Simulation summary

CaHf2O6Pb (P4/mmm) by GGA-PBEsol -> atomic volume 14 Å³/atom
AlAs6Ga3In2 (P3m1) by GGA-PBEsol -> atomic volume 25 Å³/atom
zinc-blende CSi by GFN1-xTB (tight binding) -> atomic volume 11 Å³/atom; vs experiment: volume = 10.35 Å³/atom (diffraction)
Al4Co15 (P4/mmm), -1% biaxial strain in the (001) plane by GGA-PBEsol -> atomic volume 11 Å³/atom
HfFe6Ge6-type GdGe6Mn6 by PBE+U -> atomic volume 15 Å³/atom
9R-BaGeO3 (R-3m) by MACE-MPA-0 (machine-learned potential) -> atomic volume 14 Å³/atom
elpasolite Cs2LiLaBr6 (Fm-3m) by SevenNet-0 (machine-learned potential) -> atomic volume 38 Å³/atom
EuGa2Ir2 (P4/nmm) by PBE+U -> atomic volume 19 Å³/atom
AuCs (Pm-3m) by MS2 -> atomic volume 39 Å³/atom; vs experiment: volume = 38.71 Å³/atom (diffraction)
beta-N4Si3, started as P63/m by AM05 -> atomic volume 11 Å³/atom; vs experiment: volume = 10.42 Å³/atom (diffraction)
Mg5O6Zn (Cmmm), +0.5% biaxial strain in the (001) plane by PET-OMat-S (machine-learned potential) -> atomic volume 10 Å³/atom
CuNiSn2 (P3m1) by GGA-PBEsol -> atomic volume 17 Å³/atom
CoHf2PtSi4 (Pm), +1.5% biaxial strain in the (001) plane by MACE-MPA-0 (machine-learned potential) (remark: doubtful: it relaxed to a cell whose proportions differ from the given one's by over 8%) -> atomic volume 16 Å³/atom
WMoO6 (C2/m) by GGA-PBE -> atomic volume 14 Å³/atom
AsNbSe4 (Cmmm) by AM05 -> atomic volume 24 Å³/atom
InGaO3 (R3c) by GGA-PBE -> atomic volume 12 Å³/atom; vs experiment: InGaO3 (P63/mmc): volume = 11.42 Å³/atom (diffraction)
zinc-blende HgSe, -1.2% biaxial strain in the (111) plane by MACE-MPA-0 (machine-learned potential) -> atomic volume 31 Å³/atom; vs experiment: unstrained HgSe (F-43m): volume = 28.15 Å³/atom (diffraction)
GaAl2P3 (I-4m2), -2% biaxial strain in the (100) plane by rSCAN -> atomic volume 20 Å³/atom
Cu5S4Se (R3m) by PET-MAD-S 1.6 (machine-learned potential) -> atomic volume 18 Å³/atom
Sn6SbAs3 (R-3m) by r2SCAN+D3(BJ) -> atomic volume 31 Å³/atom
MoN2W (P-6m2), P-6m2 order with 6% unlike pairs by PET-OMAD-S (machine-learned potential) -> atomic volume 10 Å³/atom
BiO3Sc (Pmm2) by MACE-MPA-0 (machine-learned potential) -> atomic volume 16 Å³/atom; vs experiment: BiO3Sc (C2): volume = 13.73 Å³/atom (diffraction)
O2Si (I4_1/amd), +1.5% biaxial strain in the (100) plane by BKS (force field) -> atomic volume 8 Å³/atom; vs experiment: unstrained O2Si (P3221): volume = 12.57 Å³/atom (diffraction)
ScGa2Al3N6 (P3m1) by MACE-MPA-0 (machine-learned potential) -> atomic volume 12 Å³/atom
PtSTe (P6_3mc) by DFT-LDA -> atomic volume 20 Å³/atom
hcp Re (P6_3/mmc), +3% biaxial strain in the (11-20) plane by PET-OMat-S (machine-learned potential) -> atomic volume 16 Å³/atom; vs experiment: unstrained Re (P63/mmc): volume = 14.71 Å³/atom (diffraction)
HfO8TiZr2 (P-4m2), at 4 GPa by GGA-PBEsol -> atomic volume 10 Å³/atom
In4NPSb2 (R3m) by MACE-MPA-0 (machine-learned potential) -> atomic volume 28 Å³/atom
face-centered cubic Al by GGA-PBE -> atomic volume 16 Å³/atom; vs experiment: volume = 16.60 Å³/atom (diffraction)
Pb2STe (Pm) by MACE-MPA-0 (machine-learned potential) -> atomic volume 33 Å³/atom
W3ReO12 (Pmm2) by r2SCAN meta-GGA -> atomic volume 14 Å³/atom
HfO4Si (Cmmm), at 3 GPa by PET-OMAD-S (machine-learned potential) -> atomic volume 10 Å³/atom; vs experiment: HfO4Si (I41/amd) at ambient pressure: volume = 10.73 Å³/atom (diffraction)